First-principles data

We ran r²SCAN+U+rVV10 fit to orders on RuMoBr6 (Pmm2) (transition: Néel) and found that its Curie-Weiss temperature by the fit to orders is -1223 K.
When orthorhombic PbNi₄Ac (Cmmm) is calculated with r²SCAN, the magnetic moment is 0.00 μB/atom.
We ran r²SCAN+U+rVV10 on rhombohedral VLiI₃ (R3c) and found that its largest atomic moment is 2.70 μB, its magnetisation is 0.24 T and its lead of parallel spins over the best other order is 3 meV per magnetic atom.
We ran TASK on cubic SnIrZrLi (F-43m) and found that its computed excess of the least direct gap over the band gap in TASK is 0.53 eV.
When CuB3S4 (P21/m) is calculated with GGA-PBE, the magnetic moment is 0.00 μB/atom.
When cubic Fe₃As (Pm-3m) is calculated with GGA-PBE, the largest atomic moment is 2.60 μB, the magnetisation is 1.79 T, the size of the spin polarisation at Fermi level is 33 % and the lead of parallel spins over the best other order is 22 meV per magnetic atom.
When cubic CuSb₂ (Pa-3) is calculated with r²SCAN, the volume is 22.3 Å³/atom.
When Mn6Co2N (I4/mmm) is calculated with r²SCAN, the magnetic moment is 1.16 μB/atom.
We ran HSEsol on tetragonal InMg₂LiTe₄ (I-4) and found that its computed band gap is 2.40 eV.
We ran GGA-PBE on tetragonal FeMgLa₂O₆ (I4/m) and found that its formation energy is -2.66 eV/atom.
When OsIF5 (C2/m) is calculated with r²SCAN, the formation energy is -1.61 eV/atom.
When rhombohedral BaSnB₂O₆ (R-3c) is calculated with HSE, the computed least direct gap is 6.01 eV.
We ran r²SCAN on ThNiP (I41md) and found that its formation energy is -1.30 eV/atom.
We ran r²SCAN+rVV10 on Pb2HgO2Br2 (C2/m) and found that its formation energy is -1.06 eV/atom.
When NdMg3 (R-3m) (no spin) is calculated with GGA-PBE, the density is 3.40 g/cm³ and the states at Fermi level is 0.92 per eV per atom.
When monoclinic magnesium bromate (P2₁) is calculated with r²SCAN, the volume is 14.5 Å³/atom.
We ran DD-r²SCANH with spin-orbit coupling on monoclinic KSbS₂ (C2/c) and found that its computed band gap is 2.76 eV. In the lab, KSbS2 (C2/c) shows a band gap of 1.67 eV (polycrystal, 300 K, database entry flagged as not calculated).
We ran HSE on monoclinic TaSCl₃ (P2/c) and found that its computed band gap is 2.03 eV.
We ran r²SCAN+rVV10 on triclinic GaH₂Br₅ (P1) and found that its magnetic moment is 0.00 μB/atom.
We ran r²SCAN on orthorhombic MnBaON (Cmcm) and found that its largest atomic moment is 2.95 μB, its magnetisation is 0.00 T and its lead of parallel spins over the best other order is -186 meV per magnetic atom.
When tetragonal Os₅Hf₃Sc₄ (P4/mmm) is calculated with r²SCAN, from the Fermi surface, the mean plasma frequency is 2.13 eV.
When cubic AuZnF₃ (Pm-3m) is calculated with GGA-PBE, the density is 7.81 g/cm³, the energy above competing phases is 310 meV/atom, the cohesive energy is 2.88 eV/atom and the states at Fermi level is 0.05 per eV per atom.
We ran r²SCAN on NaSr2Bi7 (Cmmm) and found that its computed band gap is 0.00 eV.
We ran r²SCAN on orthorhombic NiK₂P₂ (Pnma) and found that its volume is 25.2 Å³/atom. Experiment gives NiK2P2 (Cmcm) a volume of 24.76 Å³/atom (diffraction).